Simulation summary

KAlSTe [Pmm2, no. 25], using the KScSTe cell parameters | revPBE | calculated band-gap energy 0.00 eV
CrFeCoNi [Pmm2, no. 25] | vdW-DF-cx | average DOS within approximately ±0.2 eV of the Fermi level 0.953 states/eV per atom | average band velocity magnitude at EF 2.791 10⁵ m/s | spin polarisation in the vicinity of the Fermi level -3.26 % | largest local magnetic moment (spin contribution) 2.157 μB
BaSrAl7Ge [P4mm, no. 99] | PET-OMat-S (machine-learned potential) | bulk modulus 53 GPa
Nb3HfO8 [Immm, no. 71] | r²SCAN+rVV10 | E_f -3.04 eV atom⁻¹
In4Se3S [P3m1, no. 156] | PBE+D3(BJ) | orientationally averaged effective hole mass (harmonic average) 0.159 m0
WMoSe2Te2 [P-6m2, no. 187], -0.75% (0001) biaxial strain | PBE+D3(BJ) (remark: doubtful) | orientationally averaged effective hole mass (harmonic average) 0.596 m0
GdYNi7 [R-3m, no. 166] | PBE+U | E_f -0.37 eV atom⁻¹
Li2SiO3 [Cmc2_1, no. 36] | DFT-PBE | me* 0.54 m0
InAl11 [Amm2, no. 38] | DFT-PBEsol | average DOS within approximately ±0.4 eV of the Fermi level 0.398 states/eV per atom
CuRuSeTe [R3m] | WC (remark: doubtful: it includes the strain energy of another functional's geometry) | E_f 0.11 eV atom⁻¹
CSi4 [C2/m, no. 12] | DFT-PBE | average C-site bond length (4 nearest neighbors) 1.820 Å
Sn3Si5Ge8 [Cm], Cm order with 46% unlike pairs | PET-OMat-S (machine-learned potential) | volume per atom 24.7 Å³ per atom
CuScO2 [R3m, no. 160], using the CuGaO2 cell parameters | DFT-PBEsol | lowest q = 0 optical phonon frequency ν_opt (minus sign if imaginary) 88.32 cm⁻¹
NaLiTaNbO6 [R3, no. 146], +1.5% (0001) biaxial strain | DFT-PBEsol | me* 0.96 m0
Ca2OCl2 [Cmmm, no. 65] | DFT-r2SCAN | me* 0.89 m0
Ta2CrC2 [R-3m, no. 166] | PW91 | magnetic moment per atom 0.28 μB per atom
W2C [P-31m, no. 162] | DFT-PBEsol | average DOS within approximately ±0.2 eV of the Fermi level 0.568 states/eV per atom
LiCoF4 [I4_1/amd, no. 141] | MACE-MPA-0 (machine-learned potential) (remark: without LO-TO splitting) | highest Γ-point phonon frequency 480 cm⁻¹
TaWMoN3 [P3m1, no. 156] | DFT-PBE | unit-cell parameter a 2.907 Å | c 8.632 Å | theoretical density 13.22 g/cm3 | ⟨dNN⟩ 2.196 Å | shortest Mo–neighbor distance in the first coordination shell 2.224 Å | maximum first-shell Mo–neighbour separation r_max 2.228 Å
InBAs2 [P-4m2, no. 115], +4.5% (001) biaxial strain | DFT-PBE | strain perpendicular to the (001) plane -3.282 %
4H-SiC [P63mc], +1% biaxial strain in the (10-10) plane, other dimensions held | PBE0@PBE | calculated band-gap energy 3.67 eV [observed: unstrained SiC (4H, P63mc): band gap 3.26 eV (300 K)]
beta-brass (CuZn) [Pm-3m, no. 221] | rVV10 | volume per atom 13.2 Å³ per atom [observed: volume 12.77 Å³/atom (diffraction)]
Sn3Zn3As4 [P-42m, no. 111] | DFT-r2SCAN | E_f 0.17 eV atom⁻¹
Bi2SeTe2, free-standing 2D crystal | DFT-PBEsol | me* 0.09 m0
Pt3Cu3Si2 [Pmmm, no. 47] | PET-OMat-S (machine-learned potential) | volume per atom 13.5 Å³ per atom
InGaAl2O6 [Cm] | DFT-PBEsol | E_f -2.37 eV atom⁻¹
Cd3Se2Te [P3m1, no. 156], +1% (0001) biaxial strain | DFT-r2SCAN | volume per atom 31.2 Å³ per atom
Ca2ZnN2 [I4/mmm, no. 139], +2.4% [110] uniaxial strain | DFT-PBE | volume per atom 16.5 Å³ per atom [observed: unstrained Ca2ZnN2 (I4/mmm): volume 16.26 Å³/atom (diffraction)]
InGa2AlSe4 [P3m1, no. 156], -2% (0001) biaxial strain | PBE+D3(BJ) | calculated direct gap Eg,dir 1.302 eV
GaSc6AlN8 [Pmm2] | DFT-PBE (remark: doubtful) | me* 0.31 m0
InW3 [Fm-3m, no. 225] | WC | average DOS within approximately ±0.2 eV of the Fermi level 0.786 states/eV per atom | average band velocity magnitude at EF 4.051 10⁵ m/s
MgAl2SiO6 [P-6m2, no. 187] | DFT-PBE | volume per atom 9.8 Å³ per atom